DFT results

PbZrS3 [Pnma]; r2SCAN; bulk modulus B0: 32 GPa
tetragonal HfSiF8 [P42/m]; r²SCAN+rVV10; net magnetic moment μ: 0.00 μ_B/atom
tetragonal Tc4Ti4Sr7BaO24 [P4/mmm]; r2SCAN; bulk modulus B0: 189 GPa
orthorhombic SbAsTe2Se [Pnma]; r²SCAN+rVV10; modulus of rigidity: 12 GPa; Young modulus: 30 GPa
monoclinic Cu2LaO4 [C2/c]; HSE06 (remark: the magnetic order is undecided); site magnetic moment (max.): 0.71 μB; net magnetization: 0.00 T; energy of the lowest non-ferromagnetic order relative to the ferromagnetic state: -1 meV per magnetic atom
CuNiCoFeO4 [P4/nmm]; r²SCAN+U; volumetric mass density: 6.49 g/cm^3; E_compound − E_competing phases: 146 meV/atom; density of states at the Fermi energy: 0.47 per eV per atom
triclinic Mn7Bi5O18 [P-1], (1-10) facet; r2SCAN (remark: perhaps lowered by a distortion); γ_surf: 0.42 J/m2
tetragonal PdMn2Cr [P4/mmm]; r2SCAN; site magnetic moment (max.): 3.81 μB; net magnetization: 0.81 T; Fermi-level spin polarization magnitude: 40 %; energy of the lowest non-ferromagnetic order relative to the ferromagnetic state: -539 meV per magnetic atom
MgCoPdO3 [R3m]; r²SCAN+U; net magnetic moment μ: 0.00 μ_B/atom
SrW5Ge3 [P-1]; r2SCAN; heat of formation: -0.08 eV per atom
monoclinic HfSi2 [P21/m], without spin polarization; r2SCAN; V/N: 17.9 Å^3/atom; vs measured: HfSi2 (Cmcm): volume = 16.23 Å³/atom (diffraction)
monoclinic Be5CaP4 [P21/c], (001) facet; r2SCAN; ionization potential (IP): 4.89 eV
rhombohedral Al3Mn5Li2 [R-3m]; r2SCAN; bulk modulus B0: 69 GPa
STAS (TaAl3Sr3Si2O14); HSE06; calculated electronic band gap: 6.41 eV
Mn2IrPd2Cu [P-4m2]; r2SCAN; V/N: 13.9 Å^3/atom
hexagonal Ga2In2FeO6N [P63mc]; r²SCAN+U; modulus of rigidity: 75 GPa; Young modulus: 200 GPa
orthorhombic AuLuSrTe3 [Cmcm]; r²SCAN+rVV10; heat of formation: -1.31 eV per atom
tetragonal Th3PtH4O4 [P4/mmm]; r2SCAN; modulus of rigidity: 72 GPa; Young modulus: 188 GPa
monoclinic Ti4Mn3Li8O15 [Cm]; r²SCAN+U; modulus of rigidity: 53 GPa; Young modulus: 137 GPa
monoclinic VSnO3F [P21/c]; r²SCAN+rVV10; heat of formation: -2.46 eV per atom
Pd2B3 [Pmn21]; the learned potential PET-MAD, at its own relaxed structure and not DFT's; mean atomic volume of the MLFF-optimized structure: 10.14 Å^3/atom; ML-potential energy of formation for structures optimised with the same potential: -0.003 eV per atom; ΔE_MLIP vs. competing phases (all phases MLIP-relaxed): 164 meV/atom
Co5Pd3 [P4/nmm]; r2SCAN; heat of formation: 0.00 eV per atom
triclinic PtNi2CuO5 [P-1]; r²SCAN+U; calculated direct band gap: 0.98 eV
orthorhombic Nb3N4 [Pbcn]; r2SCAN; calculated electronic band gap: 0.00 eV